Zn2(AsO4)(OH) (Pnnm): theory against experiment

Density: lab: 4.45 g/cm³ (adamite, X-ray density); 4.338 g/cm³ (adamite, natural mineral); 4.475 g/cm³ (adamite, single crystal, synthetic crystals) | calculated: r²SCANh 4.48 g/cm³; DFT (r2SCAN) 4.45 g/cm³; r²SCAN+rVV10 4.51 g/cm³
Highest zone-center phonon (calculated without LO-TO splitting): lab: 3540 cm⁻¹ (powder, FTIR transmission) | calculated: DFT (r2SCAN) 3742 cm⁻¹; r²SCANh 3794 cm⁻¹
Formation energy: lab: -1402 kJ/mol, or -1.614 eV/atom (formation enthalpy, powder, 298.15 K, acid-solution calorimetry in 5 N HCl) | calculated: DFT (r2SCAN) -1.489 eV/atom; r²SCAN+rVV10 -1.521 eV/atom; r²SCANh -1.515 eV/atom